Computed values

With PBEsol, we obtain for LuLiSTe (space group No. 166) an energy of formation of -1.5 eV per atom.

Calculations on pyrite-type SiO2 (space group Pa-3) with LAK yield a volume of 7 Å³ per atom. As measured, SiO2 (P3221) has a volume of 12.55 Å³/atom (diffraction).

Calculations on SrMgPd$_2$Ga (space group No. 119) with PET-OMAD-S (machine-learned potential) yield a volume of 20 Å³ per atom.

With HSE06, we obtain for TiMo$_2$TaSi$_4$ (space group No. 25) a bulk modulus of 196 GPa.